Simulation summary

compound & symmetry & case & method & remark & result & experiment \\
\hline
FeSi-type RuSi & P213 & neutral Si-on-Ru antisite, 32-atom cell & r2SCAN & doubtful & cell spin magnetic moment 0.009 Bohr magnetons & - \\
nickel monosilicide & - & (010) slab, thickness ~10 Å, Pt replacing the outermost Ni atoms & PBE & - & work function φ 4.97 eV & - \\
GaMn & - & (101) slab, ≈9-Å-thick layer, film plane {111} in the underlying cubic frame & PBE & - & work function φ 4.52 eV & - \\
BiAgKCsI6 & F-43m, #216 & - & HSE06@PBE & - & theoretical energy gap 1.30 eV & - \\
WTaS2Se2 & P3m1, #156 & neutral F in an interstitial position (F_i), 24 atoms per supercell & PBE+D3(BJ) & doubtful & mean density of states in a window of roughly ±0.4 eV centred on E_F 0.337 states/eV per atom & - \\
TiZrPbSrO6 & Pmm2, #25 & - & PBE & - & theoretical energy gap 2.39 eV & - \\
cadmium oxide & - & (001) slab, thickness ~12 Å, Fe replacing the outermost Cd atoms & PBE & - & work function φ 4.03 eV & - \\
B2 CuPd(110) surface & Pm-3m, #221 & film thickness 6.4 Å & r2SCAN & - & work function φ 5.03 eV & - \\
wurtzite BP & P63mc & (10-10) surface, 8.3 Å film & PBE+D4 & doubtful: it includes the strain energy of another functional's geometry & surface energy per unit area 1.92 J/m2 & - \\
ordered Sn0.5Ge0.5(11-20) surface & P3m1, #156 & d_slab = 8.6 Å, hydrogen termination & r2SCAN & - & VBM depth below vacuum 4.58 eV & - \\
TiPbBa2O6 & P4mm, #99 & neutral Pb-on-Ba antisite (PbBa), 40-atom supercell, elemental reference states & PBEsol & doubtful: it includes the strain energy of another functional's geometry & defect formation energy 4.11 eV & - \\
ordered Al0.5Ga0.5N & - & 2D sheet & r2SCAN & - & EA 2.34 eV & - \\
zinc-blende cadmium telluride(110) surface & - & film thickness 9.2 Å & HSE06@PBE & - & VBM depth below vacuum 5.68 eV & ionisation energy 5.8 eV ((110) face) \\
CoFeSi4 & C2/m, #12 & - & PBEsol & doubtful: the cell's symmetry or starting geometry may have kept it from a lower structure & mean NN distance 2.301 Å; minimum atomic pair distance r_min 2.297 Å & - \\
SnSi2O6 & C2, #5 & - & LDA & - & theoretical energy gap 3.08 eV & - \\
MAX-phase Ti2CGe & - & Si incorporated on the C sublattice (SiC), x_Si = 25% & AM05 & - & mean density of states in a window of roughly ±0.4 eV centred on E_F 0.538 states/eV per atom & - \\
B2 PdMg & - & neutral Pd-on-Mg antisite (PdMg), 32 atoms per supercell & r2SCAN & - & mean density of states in a window of roughly ±0.4 eV centred on E_F 0.352 states/eV per atom & - \\
Ti2CN & P4/mmm, #123 & - & PBE & - & mean density of states in a window of roughly ±0.2 eV centred on E_F 0.310 states/eV per atom; average electron speed at the Fermi level 6.053 10⁵ m/s & - \\
ordered ZnS0.6Te0.4(100) surface & C2, #5 & film thickness 8.9 Å & PBEsol & - & mean NN distance 2.317 Å; extent of the slab's atomic coordinates along the surface normal 8.902 Å; minimum atomic pair distance r_min 2.144 Å & - \\
Ti2WMoSi4 & Pmm2 & Sb substituting for Si (next to 2 Mo, 6 Si, 3 Ti and 1 W), 25% Sb & r2SCAN & - & lattice parameter a 3.248 Å; lattice parameter b 7.641 Å; lattice parameter c 5.153 Å; average bond length at the dopant site (12 nearest neighbors) 2.939 Å; per-atom volume change ΔV/V_0 9.224 % & - \\
SnZn2GeO6 & R3, #146 & Li incorporated on the Zn sublattice (LiZn) (3-fold site), x_Li = 12.5% & LDA & - & cell spin magnetic moment 0.989 Bohr magnetons; maximum site-projected spin moment 0.040 Bohr magnetons & - \\
B20 BeAu & - & Ga incorporated on the Au sublattice (GaAu), site fraction 1/16 & PBE & - & mean density of states in a window of roughly ±0.4 eV centred on E_F 0.153 states/eV per atom & - \\
ordered Si0.5Sn0.5(110) surface & F-43m, #216 & d_slab = 4.3 Å, hydrogen termination & PBEsol & - & theoretical energy gap 1.85 eV & - \\
Al2GaN3(11-20) surface & P-3m1, #164 & film thickness 8.7 Å & LDA & doubtful: it includes the strain energy of another functional's geometry & surface energy per unit area 3.12 J/m2 & - \\